Calculated properties

Formula, Symmetry, Method, Calculated VBM–CBM gap [eV], measured
K1 La2 Na1 O4, "I-4m2, #119", r²SCAN, 4.1, -
Ag2 Ba1 Se4 Sn1, "I222, #23", GGA-PBEsol, 0.0, "band gap 1.42 eV (298 K, diffuse reflectance)"
CsAu2As, Fd-3m, HSEsol, 1.9, -
Ba2 Mn1 O3, "C2/c, #15", HSE, 3.2, -